DFT results

Stillinger-Weber (force field) gives ordered ZnS0.5Te0.5 (P3m1) a volume of 24.1 Å³/atom.

DFT-HSE06 gives Cs3RbBr8 (Cm) a volume of 47.0 Å³/atom.

rMS-RPBEl predicts that Hf5Si (R32) has a volume of 20.4 Å³/atom.

When Zr2Se (Pnnm) is measured, the volume is 19.91 Å³/atom (diffraction). LAK predicts that Zr2Se (P63/mmc) has a volume of 22.8 Å³/atom.

DFT-PBEsol predicts that Fe2MnSi3 (Cmmm) has a volume of 12.9 Å³/atom.

DFT-r2SCAN gives YCsSSe (R3m) a volume of 30.9 Å³/atom.

r2SCAN+rVV10 gives Nb2NiSi2 (Immm) a volume of 14.1 Å³/atom.

AM05 predicts that RbBrF2 (P63/mmc) (-2% biaxial strain in the (0001) plane) has a volume of 27.3 Å³/atom.

optB88-vdW predicts that K2CdSnS4 (I-4) (at 2 GPa) has a volume of 26.8 Å³/atom.

DFT-r2SCAN gives Y3GeTeSe (C2) a volume of 26.4 Å³/atom.

TM predicts that RuZr2Si2 (Immm) (+1% uniaxial strain parallel to [001]) has a volume of 16.6 Å³/atom.

DFT-r2SCAN predicts that Ba3SrMg2S6 (Cm) has a volume of 27.5 Å³/atom.

DFT-r2SCAN predicts that Ni3AgN (Pm-3m) (-3% biaxial strain in the (001) plane) has a volume of 10.6 Å³/atom.

PET-OMAD-S+D3(BJ) (machine-learned potential) gives GaInZnS3Te (P1) a volume of 23.4 Å³/atom.

DFT-HSE06 gives Be3HgS4 (Cmmm) a volume of 14.6 Å³/atom.

When MoSi2 (I4/mmm) is measured, the volume is 13.42 Å³/atom (diffraction). DFT-r2SCAN gives MoSi2 (P4/mmm) a volume of 16.3 Å³/atom.

HSE03 predicts that GeSn6C (P3m1) (+2.4% equibiaxial strain in (0001)) has a volume of 29.7 Å³/atom.

PET-OMAD-S (machine-learned potential) predicts that La3GeSeS (C2) has a volume of 27.4 Å³/atom.

Experimentally, MnNi (P4/mmm) has a volume of 11.89 Å³/atom (diffraction). DFT-PBEsol gives MnNi (R-3m) a volume of 10.3 Å³/atom.

DFT-PBEsol predicts that PdPtAgGa (I4/mmm) (-1% biaxial strain in the (001) plane) has a volume of 14.9 Å³/atom.

Experimentally, unstrained In6WO12 (R-3) has a volume of 12.19 Å³/atom (diffraction). SevenNet-0 (machine-learned potential) predicts that In6WO12 (R-3) (-1.2% uniaxial strain along [0001]) has a volume of 12.9 Å³/atom.

optPBE-vdW gives BaSeSO6 (R3) a volume of 21.8 Å³/atom.

In the lab, SiO2 (P3221) shows a volume of 12.56 Å³/atom (diffraction). DFT-r2SCAN gives SiO2 (Pnma) a volume of 11.6 Å³/atom.

DFT-PBEsol gives MoNb4 (I4/m) (-0.5% equibiaxial strain in (001)) a volume of 16.9 Å³/atom.

DFT-r2SCAN predicts that HfZrN2 (Pmma) has a volume of 11.8 Å³/atom.

DFT-r2SCAN gives CrAs2 (C2/m) a volume of 15.1 Å³/atom.

DFT-r2SCAN predicts that In4BAs5 (I-4) has a volume of 24.7 Å³/atom.

r2SCAN+D3(BJ) gives CaRb2F4 (I4/mmm) a volume of 19.3 Å³/atom.

optPBE-vdW predicts that Y4Sc2C3 (C2/m) has a volume of 21.3 Å³/atom.

DFT-r2SCAN gives GaRu2Ca2Si (P4mm) a volume of 20.6 Å³/atom.

DFT-r2SCAN gives NiWSe4 (P2/c) a volume of 19.2 Å³/atom.

DFT-r2SCAN gives Ga2AlP3 (P3m1) a volume of 20.4 Å³/atom.